- InCuO (space group Pma2, orthorhombic), under 6 GPa: DFT (PBE) volume 15.4 Å³ per atom
- LiFeP₂O₇ (space group P2₁, monoclinic): DFT (r2SCAN) largest atomic spin magnetic moment 4.220 μ_B [lab value: ordered moment 4.6 μB (for Fe, at 1.5 K)]
- PbBi₂Te₄, two-dimensional (2D) nanosheet: HSE06@PBE calculated direct band gap 1.566 eV
- La₂YTi₃O₉ (space group P3̄m1, trigonal), under 2 GPa: DFT (PBE) near-Fermi-level density of states (DOS, window half-width ≈ 0.4 eV) 0.417 states/eV per atom